Simulation summary

MACE-MPA-0 (machine-learned potential) run on CTa (space group P6_3/mmc, #194), starting from the NiAs-type structure finished: enthalpy of formation = -0.35 eV/atom [experiment: CTa (phase not stated): formation enthalpy -144.1 kJ/mol (single crystal, 298.15 K, extrapolated to x = 1 from CTa_x data, oxygen bomb calorimetry)]
r²SCAN+rVV10 run on C2HfSi (space group R3m, #160) (remark: doubtful: it includes the strain energy of another functional's geometry) finished: enthalpy of formation = -0.16 eV/atom
WC run on CuO6Zn5 (space group P3m1, #156) (remark: doubtful: it includes the strain energy of another functional's geometry) finished: enthalpy of formation = -1.26 eV/atom
DFT-PBEsol run on MoTi (space group Pm-3m, #221) finished: enthalpy of formation = -0.04 eV/atom
DFT-PBEsol run on CdHg2MgTe4 (space group Pmm2, #25) finished: enthalpy of formation = -0.35 eV/atom
DFT-r2SCAN run on Pt2Al3 (space group P-3m1) finished: enthalpy of formation = -1.09 eV/atom [experiment: formation enthalpy -475 kJ/mol (quoted from the de Boer and Pretorius compilations)]
vdW-DF-cx run on SZn (space group P3m1, #156) (remark: doubtful: it includes the strain energy of another functional's geometry) finished: enthalpy of formation = -0.83 eV/atom [experiment: SZn (phase not stated): formation enthalpy -205.3 kJ/mol (298 K)]
PBEsol+D3(BJ) run on CdHgTe2 (space group Pmc2_1, #26) (remark: doubtful: it includes the strain energy of another functional's geometry) finished: enthalpy of formation = -0.15 eV/atom
PET-OMAD-S (machine-learned potential) run on GeSiSn2 (space group R3m, #160) finished: enthalpy of formation = 0.07 eV/atom
WC run on In2N3Y (space group P-3m1, #164) finished: enthalpy of formation = -0.71 eV/atom
PBE+D2 run on C2SiTi (space group P3m1, #156) finished: enthalpy of formation = -0.16 eV/atom
PBE+D3(BJ) run on SbSe4V (space group P3m1, #156) finished: enthalpy of formation = -0.33 eV/atom